Calculated properties

At the MACE-MPA-0 (machine-learned potential) level, Au₂ZnSnTe₄ [I4̄2m, No. 121] shows a Voigt–Reuss–Hill shear modulus of 9.56 GPa, an isotropic Young's modulus in the Voigt–Reuss–Hill (VRH) scheme of 26.55 GPa, a c11 of 46.81 GPa, a c12 of 36.42 GPa, a c13 of 35.46 GPa and a c33 of 48.44 GPa.
At the PET-OMAD-S (machine-learned potential) level, Bi2O3 [Fdd2] shows a Voigt–Reuss–Hill shear modulus of 19.07 GPa and an isotropic Young's modulus in the Voigt–Reuss–Hill (VRH) scheme of 50.45 GPa. In experiments on Bi2O3 (β (tetragonal)), the Young's modulus is 90 GPa (490 nm film on fused quartz, (021) oriented, nanoindentation).
According to DFT (PBE), Na₂CuInP₂ [P4̄m2, No. 115] (remark: doubtful) has a Voigt–Reuss–Hill shear modulus of 17.15 GPa, an isotropic Young's modulus in the Voigt–Reuss–Hill (VRH) scheme of 45.44 GPa, a c11 of 77.53 GPa, a c12 of 38.93 GPa, a c13 of 21.41 GPa and a c33 of 72.31 GPa.
At the MACE-MPA-0 (machine-learned potential) level, Cd₄AgGaO₆ [P2/m, No. 10] shows a Voigt–Reuss–Hill shear modulus of 23.28 GPa, an isotropic Young's modulus in the Voigt–Reuss–Hill (VRH) scheme of 64.50 GPa, a VRH Poisson's ratio of 0.385, a longitudinal sound velocity vl (polycrystalline) of 4.041 km s⁻¹, a vt (polycrystal) of 1.747 km s⁻¹ and a θD from elastic constants of 249.1 K.
At the PET-OMat-S (machine-learned potential) level, ordered Ge₀.₅Si₀.₅O₂ [Cmmm, No. 65] shows a Voigt–Reuss–Hill shear modulus of 141.1 GPa and an isotropic Young's modulus in the Voigt–Reuss–Hill (VRH) scheme of 351.6 GPa.
At the PET-MAD-S 1.6 (machine-learned potential) level, BiSc₂F₉ [Cmmm, No. 65] shows a Voigt–Reuss–Hill shear modulus of 31.69 GPa, an isotropic Young's modulus in the Voigt–Reuss–Hill (VRH) scheme of 84.09 GPa, a VRH Poisson's ratio of 0.327, a longitudinal sound velocity vl (polycrystalline) of 5.961 km s⁻¹, a vt (polycrystal) of 3.023 km s⁻¹ and a θD from elastic constants of 379.7 K.
According to PET-OMat-S (machine-learned potential), WMoN2 [P63/mmc] has a Voigt–Reuss–Hill shear modulus of 200.6 GPa, an isotropic Young's modulus in the Voigt–Reuss–Hill (VRH) scheme of 511.2 GPa, a c11 of 617.5 GPa, a c12 of 267.4 GPa, a c13 of 223.9 GPa and a c33 of 739.1 GPa.
According to Stillinger-Weber (force field), ordered HgS₀.₅Se₀.₂₅Te₀.₂₅ [R3m, No. 160] has a Voigt–Reuss–Hill shear modulus of 17.91 GPa, an isotropic Young's modulus in the Voigt–Reuss–Hill (VRH) scheme of 48.42 GPa, a c11 of 77.49 GPa, a c12 of 42.11 GPa, a c13 of 41.09 GPa and a c33 of 88.00 GPa.
According to DFT (PBE), LiPdO6Cl [P312] has a Voigt–Reuss–Hill shear modulus of 27.33 GPa, an isotropic Young's modulus in the Voigt–Reuss–Hill (VRH) scheme of 72.77 GPa, a c11 of 241.2 GPa, a c12 of 97.48 GPa and a c13 of 10.40 GPa.
At the GFN1-xTB (tight binding) level, InGa₂PAs₂ [Imm2, No. 44] shows a Voigt–Reuss–Hill shear modulus of 29.08 GPa, an isotropic Young's modulus in the Voigt–Reuss–Hill (VRH) scheme of 75.87 GPa, a VRH Poisson's ratio of 0.304, an empirical-model Hv of 4.392 GPa, a longitudinal sound velocity vl (polycrystalline) of 4.540 km s⁻¹ and a vt (polycrystal) of 2.408 km s⁻¹.
At the DFT (PBE) level, zinc-blende GaP shows a Voigt–Reuss–Hill shear modulus of 51.20 GPa, an isotropic Young's modulus in the Voigt–Reuss–Hill (VRH) scheme of 125.6 GPa, a c11 of 125.0 GPa, a c12 of 52.35 GPa and a c44 of 64.43 GPa. Measurements on it find a shear modulus of 56.5 GPa, a Young's modulus of 140 GPa, a C11 of 140.5 GPa (quoted from Yogurtcu et al. 1981), a C12 of 62 GPa (zincblende, 300 K) and a C44 of 70.33 GPa (single crystal, 300 K).
According to MEAM (force field), MnFe₂Ni₉ [P4/mmm, No. 123] has a Voigt–Reuss–Hill shear modulus of 85.92 GPa, an isotropic Young's modulus in the Voigt–Reuss–Hill (VRH) scheme of 222.8 GPa, a c11 of 266.8 GPa, a c12 of 139.6 GPa, a c13 of 139.7 GPa and a c33 of 269.8 GPa.
According to MACE-MPA-0 (machine-learned potential), Ru6PdNiSi4 [Pm] has a Voigt–Reuss–Hill shear modulus of 83.44 GPa and an isotropic Young's modulus in the Voigt–Reuss–Hill (VRH) scheme of 225.5 GPa.
At the DFT (PBEsol) level, YAlN2 [C2/m] shows a Voigt–Reuss–Hill shear modulus of 59.97 GPa, an isotropic Young's modulus in the Voigt–Reuss–Hill (VRH) scheme of 155.8 GPa, a VRH Poisson's ratio of 0.299, a longitudinal sound velocity vl (polycrystalline) of 6.943 km s⁻¹ and a vt (polycrystal) of 3.716 km s⁻¹.
According to PET-OMAD-S (machine-learned potential), ordered Ba₀.₅Sr₀.₅HfO₃ [P4/mmm, No. 123] (constrained to the BaSrTi₂O₆ lattice) has a Voigt–Reuss–Hill shear modulus of 134.9 GPa, an isotropic Young's modulus in the Voigt–Reuss–Hill (VRH) scheme of 352.4 GPa, a c11 of 613.3 GPa, a c12 of 150.0 GPa, a c13 of 146.2 GPa and a c33 of 621.2 GPa.
At the DFT-LDA level, wurtzite ZnS [P63mc] shows a Voigt–Reuss–Hill shear modulus of 36.65 GPa, an isotropic Young's modulus in the Voigt–Reuss–Hill (VRH) scheme of 96.35 GPa, a c11 of 137.7 GPa, a c12 of 65.79 GPa and a c13 of 51.87 GPa. In experiments on it, the shear modulus is 33.3 GPa (single crystal), the Young's modulus is 87.3 GPa (single crystal), the C11 is 131.2 GPa, the C12 is 59 GPa (single crystal, ultrasonic) and the C13 is 50.9 GPa.
According to Stillinger-Weber (force field), hexagonal ZnSe has a Voigt–Reuss–Hill shear modulus of 27.07 GPa, an isotropic Young's modulus in the Voigt–Reuss–Hill (VRH) scheme of 70.99 GPa, a c11 of 100.5 GPa, a c12 of 45.33 GPa, a c13 of 42.42 GPa and a c33 of 103.2 GPa. Experiment gives ZnSe (F-43m) a shear modulus of 28.5 GPa (polycrystal). Experiment gives ZnSe (cubic, F-43m) a Young's modulus of 67.2 GPa.
According to SevenNet-l3i5 (machine-learned potential), ordered In₀.₅GaAl₀.₅O₃ [Cm, No. 8] has a Voigt–Reuss–Hill shear modulus of 62.67 GPa, an isotropic Young's modulus in the Voigt–Reuss–Hill (VRH) scheme of 164.4 GPa, a VRH Poisson's ratio of 0.312, a longitudinal sound velocity vl (polycrystalline) of 6.477 km s⁻¹, a vt (polycrystal) of 3.386 km s⁻¹ and a θD from elastic constants of 500.2 K.
According to MACE-MPA-0 (machine-learned potential), Ge₂ZrNbO₆ [Amm2, No. 38] has a Voigt–Reuss–Hill shear modulus of 24.97 GPa, an isotropic Young's modulus in the Voigt–Reuss–Hill (VRH) scheme of 67.89 GPa, a VRH Poisson's ratio of 0.359, a longitudinal sound velocity vl (polycrystalline) of 4.836 km s⁻¹, a vt (polycrystal) of 2.266 km s⁻¹ and a θD from elastic constants of 311.3 K.
At the MACE-MPA-0 (machine-learned potential) level, Ti₆IrAg [Pm3̄, No. 200] shows a Voigt–Reuss–Hill shear modulus of 25.32 GPa, an isotropic Young's modulus in the Voigt–Reuss–Hill (VRH) scheme of 71.68 GPa, a c11 of 178.4 GPa, a c12 of 122.5 GPa and a c44 of 23.68 GPa.
At the EAM (force field) level, FePtAuNi [Pmmm, No. 47] (remark: not the ground state) shows a Voigt–Reuss–Hill shear modulus of 49.79 GPa, an isotropic Young's modulus in the Voigt–Reuss–Hill (VRH) scheme of 136.8 GPa, a VRH Poisson's ratio of 0.374, a longitudinal sound velocity vl (polycrystalline) of 3.967 km s⁻¹, a vt (polycrystal) of 1.778 km s⁻¹ and a θD from elastic constants of 251.7 K.
According to MACE-MPA-0 (machine-learned potential), Y₂O₃ [Pbcn, No. 60] has a Voigt–Reuss–Hill shear modulus of 62.81 GPa and an isotropic Young's modulus in the Voigt–Reuss–Hill (VRH) scheme of 164.3 GPa. In experiments on Y2O3 (Ia-3), the shear modulus is 65.9 GPa (ceramic, dynamic elastic sphere resonance) and the Young's modulus is 173 GPa (polycrystal, 293 K).
According to Tersoff (force field), Ge₃Si₁₁ [R3m, No. 160] has a Voigt–Reuss–Hill shear modulus of 53.19 GPa, an isotropic Young's modulus in the Voigt–Reuss–Hill (VRH) scheme of 133.9 GPa, a c11 of 174.1 GPa, a c12 of 57.75 GPa, a c13 of 46.74 GPa and a c33 of 183.0 GPa.
According to PET-MAD-S 1.6 (machine-learned potential), AuCu3-type YIn3 [Pm-3m] has a Voigt–Reuss–Hill shear modulus of 26.77 GPa, an isotropic Young's modulus in the Voigt–Reuss–Hill (VRH) scheme of 68.81 GPa, a c11 of 81.29 GPa, a c12 of 39.47 GPa, a c44 of 31.58 GPa and a VRH Poisson's ratio of 0.285.
According to PET-MAD-S 1.6+D3(BJ) (machine-learned potential), YSc₂AlN₄ [P2/m, No. 10] has a Voigt–Reuss–Hill shear modulus of 137.7 GPa, an isotropic Young's modulus in the Voigt–Reuss–Hill (VRH) scheme of 332.6 GPa, a VRH Poisson's ratio of 0.208, a longitudinal sound velocity vl (polycrystalline) of 8.857 km s⁻¹, a vt (polycrystal) of 5.379 km s⁻¹ and a θD from elastic constants of 785.7 K.
According to DFT (PBE), ordered Sn₀.₂₅Si₀.₇₅ [P3m1, No. 156] has a Voigt–Reuss–Hill shear modulus of 44.04 GPa, an isotropic Young's modulus in the Voigt–Reuss–Hill (VRH) scheme of 108.6 GPa, a c11 of 129.3 GPa, a c12 of 40.63 GPa, a c13 of 27.70 GPa and a c33 of 162.0 GPa.
According to SevenNet-l3i5 (machine-learned potential), TiAlP₂ [P4̄m2, No. 115] has a Voigt–Reuss–Hill shear modulus of 24.85 GPa, an isotropic Young's modulus in the Voigt–Reuss–Hill (VRH) scheme of 68.37 GPa, a c11 of 131.0 GPa, a c12 of 56.42 GPa, a c13 of 82.57 GPa and a c33 of 120.8 GPa.
At the MACE-MPA-0 (machine-learned potential) level, stishovite (SiO2) [P42/mnm] shows a Voigt–Reuss–Hill shear modulus of 202.3 GPa, an isotropic Young's modulus in the Voigt–Reuss–Hill (VRH) scheme of 489.5 GPa, a c11 of 410.3 GPa, a c12 of 165.8 GPa, a c13 of 193.1 GPa and a c33 of 682.5 GPa. When it is measured, the shear modulus is 220 GPa (ultrasonic sound velocities), the Young's modulus is 536.2 GPa (stishovite), the C11 is 453 GPa (stishovite (rutile structure), 298 K), the C12 is 211 GPa (stishovite (rutile structure), 298 K), the C13 is 203 GPa (stishovite (rutile structure), 298 K) and the C33 is 776 GPa (stishovite (rutile structure), 298 K).
According to GFN1-xTB (tight binding), Ga₅ScN₆ [R3, No. 146] has a Voigt–Reuss–Hill shear modulus of 42.00 GPa, an isotropic Young's modulus in the Voigt–Reuss–Hill (VRH) scheme of 110.8 GPa, a c11 of 166.3 GPa, a c12 of 77.48 GPa, a c13 of 61.45 GPa and a c33 of 187.7 GPa.
According to PET-OMAD-S (machine-learned potential), CsGeCl₃ [R3m, No. 160] has a Voigt–Reuss–Hill shear modulus of 8.35 GPa, an isotropic Young's modulus in the Voigt–Reuss–Hill (VRH) scheme of 20.13 GPa, a c11 of 21.43 GPa, a c12 of 5.33 GPa, a c13 of 7.27 GPa and a c33 of 19.69 GPa.
According to DFT (PBEsol), ScYN₂ [P4/mmm, No. 123] has a Voigt–Reuss–Hill shear modulus of 141.3 GPa, an isotropic Young's modulus in the Voigt–Reuss–Hill (VRH) scheme of 338.3 GPa, a c11 of 372.6 GPa, a c12 of 93.94 GPa, a c13 of 90.67 GPa and a c33 of 380.0 GPa.
According to PET-OMat-S (machine-learned potential), CrFePt2 [Pmmm] has a Voigt–Reuss–Hill shear modulus of 124.0 GPa, an isotropic Young's modulus in the Voigt–Reuss–Hill (VRH) scheme of 298.7 GPa and a maximum zone-centre vibrational frequency of the computational cell of 260.2 cm⁻¹.